Calculated properties

formula	space group	system	measured	functional	remark	result
half-Heusler TiNiSn	-	-	a = 5.935 Å (X-ray powder diffraction)	optB88-vdW	-	lattice constant a 5.935 Å
chalcopyrite ZnSnP2	I-42d	-	-	RPBE	-	highest phonon at Γ with LO-TO splitting 333 cm⁻¹
rock-salt TmTe	No. 225	4f states included as valence states	zone-centre LO phonon 146 cm⁻¹ (IR reflectivity)	r2SCAN+rVV10	the same as without the splitting, since it is a metal in r²SCAN+rVV10	highest phonon at Γ with LO-TO splitting 134 cm⁻¹
Mn7SiO12	I41/acd	-	-	PET-OMat, Reuss's bound at 300 K, on a structure that the potential relaxed and DFT didn't	-	bulk modulus 155 GPa
ZnAl2O4 spinel	-	-	-	r2SCANh	-	highest phonon at Γ with LO-TO splitting 844 cm⁻¹
orthorhombic BaMgF4	No. 36	-	-	r2SCAN+D4	-	formation energy -4.05 eV/atom
zinc-blende InP	F-43m	on the r2SCAN+rVV10 structure	band gap 1.34 eV (298 K)	HISS	-	calculated band gap 1.80 eV
orthorhombic perovskite NdGaO3	-	-	-	revPBE	-	highest phonon at Γ with LO-TO splitting 614 cm⁻¹
cubic NH4Cl	No. 215	-	NH4Cl (solid, Pm-3m): formation enthalpy -75.8 kcal/mol	DFT-PBE	-	formation energy -0.61 eV/atom
filled skutterudite LaRu4Sb12	-	-	-	DFT (r2SCAN)	-	volume 23.9 Å³/atom
cubic PrPt2	No. 227	-	volume 19.09 Å³/atom (diffraction)	r2SCAN0	-	volume 19.4 Å³/atom
TiOCl	Pmmn	-	band gap 2.0 eV (orthorhombic FeOCl type, optical spectroscopy)	LAK	-	calculated least direct gap 0.81 eV
alpha-NiS	No. 194	-	bulk modulus 156 GPa (NiAs type, diamond-anvil powder XRD)	hybrid DFT (HSE06)	-	bulk modulus 108 GPa
olivine LiFePO4	-	-	a = 10.33, b = 6.006, c = 4.69 Å (olivine, single crystal, 300 K, Pnma setting, powder XRD, on the paper's own axes)	DFT-PBEsol	-	lattice constant a 10.217 Å; lattice constant b 5.975 Å
Cr2GeC MAX phase	-	-	shear modulus 80 GPa (ultrasound), Young's modulus 200 GPa (polycrystal), Poisson's ratio 0.29 (ultrasound)	optB88-vdW	-	isotropic shear modulus 86.8 GPa; isotropic Young's modulus 225 GPa; isotropic Poisson's ratio 0.294; elastic constant C11 278 GPa; elastic constant C12 132 GPa; elastic constant C13 124 GPa
orthorhombic Tb4GaSbS9	No. 41	-	a = 13.53, b = 13.85, c = 14.05 Å (293 K, diffraction, on the paper's own axes)	SCAN	-	lattice constant a 13.498 Å; lattice constant b 13.841 Å; lattice constant c 14.093 Å
corundum-type Mg4Ta2O9	No. 165	-	-	PBE+D3	of the electrons alone, at long wavelengths	refractive index 1.95; birefringence 0.0215
cubic CeB6	No. 221	-	Debye temperature 747 K	optB88-vdW	-	longitudinal speed of sound 8.28 km/s; transverse speed of sound 5.03 km/s; Debye temperature 744 K
triclinic NaSi3BO8	No. 2	-	-	r2SCAN+D3	-	formation energy -2.89 eV/atom
monoclinic Eu2W3O12	No. 15	-	-	hybrid DFT (HSE06)	of the electrons alone, at long wavelengths	refractive index 1.92; birefringence 0.0428
rock-salt NaF	Fm-3m	-	formation enthalpy -571 kJ/mol (298 K)	DFT (r2SCAN)	-	formation energy -2.98 eV/atom
hexagonal EuAuSb	No. 194	-	-	r2SCAN+D3	-	formation energy -1.00 eV/atom
β-K2SO4-type Tl2SeO4	-	-	formation enthalpy -151 kcal/mol, or -0.935 eV/atom (298 K)	HSEsol	it relaxed far from the starting structure	formation energy -0.82 eV/atom
hexagonal PrNi5	No. 191	-	volume 14.12 Å³/atom (diffraction)	optB88-vdW	-	volume 14.2 Å³/atom
chalcopyrite ZnSiAs2	-	-	-	hybrid DFT (HSE06)	-	static dielectric constant 11.9
monoclinic CuF2	-	-	volume 11.57 Å³/atom (diffraction)	PET-OMATPES (a learned potential that was trained on r2SCAN), at its own relaxed structure and not DFT's	-	volume 11.4 Å³/atom
alpha-CsCl	-	-	refractive index 1.639 (powder, at 589 nm, grain immersion in white light)	HSEsol	of the electrons alone, at long wavelengths	refractive index 1.67; birefringence 0.000
MgAl2O4 spinel	-	-	bulk modulus 199 GPa (single crystal, 295 K, Brillouin scattering)	optB88-vdW	-	bulk modulus 188 GPa
Cu3Au-type PdCu3	-	-	a = 3.65 Å (L1_2)	DFT (r2SCAN)	-	lattice constant a 3.678 Å
sinoite (Si2ON2)	-	-	formation enthalpy -887.5 kJ/mol (sinoite, 298.15 K)	DFT (r2SCAN)	-	formation energy -1.83 eV/atom
monoclinic TeCl4	No. 15	-	formation enthalpy -326.4 kJ/mol (298 K)	vdW-DF-cx	-	formation energy -0.76 eV/atom
211 MAX phase V2AlC	-	-	formation enthalpy -188.3 kJ/mol (298 K, from measured equilibrium temperature)	OFR2	-	formation energy -0.59 eV/atom